Calculated properties

| Compound | Symmetry | System | Method | Computed band gap [eV] | experiment |
|---|---|---|---|---|---|
| PtZn | F-43m | - | HSE06 | 0.00 | - |
| Y₃GaO₆ (yttrium gallium oxide) | Cmc2₁ | - | r2SCAN | 4.42 | band gap = 5.49 eV (powder, UV-visible absorption) |
| MoPo₂O₇ | P2₁/c | - | HSE06 | 3.77 | - |
| wurtz-stannite Li₂CdGeO₄ | - | - | HSE06 | 4.22 | - |
| CdP2Se3 | P3 | - | r2SCANh | 2.28 | - |
| WMoO₆ (tungsten molybdenum oxide) | P2₁/c | - | HSE06 | 3.06 | - |
| HgSbTeF₇ | P1̄ | - | HSE06 | 0.00 | - |
| YV₇O₁₉ (yttrium vanadium oxide) | P6₃mc | - | an optimally tuned hybrid with spin-orbit coupling | 5.27 | - |
| HgAl₂SiSe₄S₂ | P4̄ | - | HSE06 | 2.22 | - |
| CuFeSiS₄ | I4̄ | - | HSE06 | 1.90 | - |
| Ca2Bi2O7 | Pnma | - | G0W0 with spin-orbit coupling | 2.24 | - |
| AgPb4V3O12 | P-3 | - | HSE06 | 3.87 | - |
| Sr₂BiRuO₆ (strontium bismuth ruthenium oxide) | C2/m | - | HSE06 | 1.28 | - |
| Sb₂P₉ | C2/c | - | HSE06 | 1.88 | - |
| Ba₃PtO₄ (barium platinum oxide) | I4/mmm | - | TASK | 2.82 | - |
| Mo₃₆B₃₆H | I4̄m2 | spin-restricted | r2SCAN | 0.00 | - |
| TaAg₃Po₄ | P4̄3m | - | HSE06 | 1.57 | - |
| KTa2W2N5 | P-6m2 | - | r2SCAN | 0.00 | - |
| NaAg₃Ge₂O₆ | P1 | - | r2SCAN | 0.68 | - |
| intermetallic Ni₂IrPt | R3̄m | - | r2SCAN | 0.00 | - |
| Sr₅Bi₂Te₂ (strontium bismuth telluride) | Cmce | - | HSE06 | 1.36 | - |
| ScWN3 | R3c | - | an optimally tuned hybrid with spin-orbit coupling | 2.07 | - |
| KSc₃S₅ (potassium scandium sulfide) | Pnma | - | HSE06 | 2.05 | - |
| HfCu₂As₂ (hafnium copper arsenide) | P3̄m1 | - | r2SCAN | 0.00 | - |
| intermetallic Tc₄CoIr₃ | Amm2 | - | r2SCAN | 0.00 | - |
| Ca₃N₂ (calcium nitride) | P3̄m1 | - | r2SCAN | 2.25 | Ca3N2 (α, anti-bixbyite, Ia-3): band gap = 1.55 eV |
| Hf₃SnO₈ (hafnium tin oxide) | P1̄ | - | HSE06 | 4.99 | - |
| K₃HgInTeS₃ | P2₁/c | - | HSE06 | 2.38 | - |
| MgAl₂O₄ (magnesium aluminate) | Imma | - | HSE06 | 6.68 | - |
| BaThP2 | R-3m | - | HSE06 | 0.77 | - |
| Ca₂Sc₂O₅ (calcium scandium oxide) | P3̄m1 | - | r2SCAN+rVV10 | 4.04 | - |
| NaCuHgHfO₄ | Pbcm | - | HSE06 | 3.22 | - |